Calculated properties

tetragonal AuInSn₂ (P4/mmm) / DFT-r2SCAN / unit-cell edge length a: 3.409 Å / cell length c: 8.394 Å / calculated density: 9.346 g/cc / mean nearest-neighbor separation: 3.100 Å
tetragonal Cs₂BiOF₅ (I4mm) / DFT-r2SCAN (remark: doubtful: two programs disagree under PBEsol) / mean atomic volume: 23 Å³/atom
tetragonal PtPdCu₆ (P4/mmm) / AM05 / D(E) averaged from about 0.2 eV below to about 0.2 eV above E_F: 0.413 states/eV per atom
monoclinic LiLu₂RuO₆ (P2₁/c), ε_[010] = -1.6%, uniaxial / DFT-r2SCAN / largest local magnetic moment (spin contribution): 1.761 μ_B / energy relative to the unstrained structure: 1.553 meV/atom / uniaxial stress σ (positive in tension): -2.843 GPa
trigonal TiSnPtSe₆ (P3m1) / DFT-PBEsol / D(E) averaged from about 0.2 eV below to about 0.2 eV above E_F: 0.203 states/eV per atom
tetragonal LuAlSi (I4₁md) / r²SCAN+SOC / mean atomic volume: 19 Å³/atom
rhombohedral Ta₂CrCo₃ (R3̄m) / SevenNet-0 (machine-learned potential) / stiffness matrix element C44: 39.48 GPa / highest Γ-point phonon frequency of the simulation cell: 288.2 1/cm / Poisson's ratio (Voigt–Reuss–Hill average): 0.383 / longitudinal acoustic velocity (polycrystalline average): 4.712 km s⁻¹ / polycrystalline transverse sound velocity: 2.055 km s⁻¹ / Θ_D (elastic): 294.4 K
monoclinic sulfur mononitride (P2₁/c) / PBEsol+D4 (remark: doubtful: a label or description may not fit the structure that was computed) / lowest zone-center optical phonon frequency (negative if imaginary): 85.12 1/cm
tetragonal SrMoF₆ (I4/m), ε_[110] = -1%, uniaxial / MACE-MPA-0 (machine-learned potential) / mean atomic volume: 22 Å³/atom
HfAg2Au (I4/mmm) / HSEsol / mean atomic volume: 18 Å³/atom
bridgmanite (magnesium metasilicate) / MACE-MPA-0 (machine-learned potential) / heat of formation: -2.7 eV atom⁻¹ [experiment: formation enthalpy -1445.1 kJ/mol (perovskite (orthorhombic), 298 K)]
cubic beryllium oxide (F4̄3m), biaxially strained by +1.5% in the (001) plane / PET-OMat-S (machine-learned potential) / mean atomic volume: 7 Å³/atom [experiment: unstrained BeO (P63mc): volume 6.90 Å³/atom (diffraction)]
rhombohedral CoNiGe₂Si₂ (R3̄m) / DFT-PBEsol / heat of formation: -0.4 eV atom⁻¹
orthorhombic Cs₄Au₂PBi (Amm2) / rMS-RPBEl / directional harmonic mean hole mass ⟨1/m_h*⟩⁻¹: 1.096 mₑ
orthorhombic ordered SrRu₂Si₁.₅Ge₀.₅ (Amm2), under 5 GPa pressure / MACE-MPA-0 (machine-learned potential) (remark: without LO-TO splitting) / highest-frequency Γ mode without LO–TO splitting: 363 1/cm
orthorhombic NiZnGe (Pmmm) / DFT-PBEsol / heat of formation: -0.1 eV atom⁻¹
tetragonal Nb₃Cu₂Al (P4/mmm) / PET-OMat-S (machine-learned potential) / stiffness matrix element C44: 92.94 GPa / Poisson's ratio (Voigt–Reuss–Hill average): 0.348 / longitudinal acoustic velocity (polycrystalline average): 5.400 km s⁻¹ / polycrystalline transverse sound velocity: 2.607 km s⁻¹ / Θ_D (elastic): 348.2 K
trigonal Pt₃Hg₂ (P3̄m1) / DFT-PBEsol / heat of formation: 0.1 eV atom⁻¹
Ti2W7 (P-3m1) / MACE-MPA-0 (machine-learned potential) (remark: without LO-TO splitting) / highest-frequency Γ mode without LO–TO splitting: 288 1/cm
rhombohedral Sr₂OsGa (R3m) / GAM / mean atomic volume: 33 Å³/atom
tetragonal Zr₄NiSi (I422) / WC (remark: doubtful: it includes the strain energy of another functional's geometry) / heat of formation: -0.6 eV atom⁻¹
hexagonal Au₂C (P6₃/mmc), using the Au₂B cell parameters / DFT-r2SCAN (remark: without LO-TO splitting) / highest-frequency Γ mode without LO–TO splitting: 240 1/cm
hexagonal VAuAl (P6₃/mmc) / r²SCAN-L (remark: not the ground state) / net magnetization: 0.8 μ_B/atom
tetragonal Ta₂W₂Mo (I4mm) / DFT-PBEsol / stiffness matrix element C33: 440.2 GPa / stiffness matrix element C44: 99.06 GPa / Poisson's ratio (Voigt–Reuss–Hill average): 0.320 / longitudinal acoustic velocity (polycrystalline average): 4.968 km s⁻¹ / polycrystalline transverse sound velocity: 2.559 km s⁻¹ / Θ_D (elastic): 336.7 K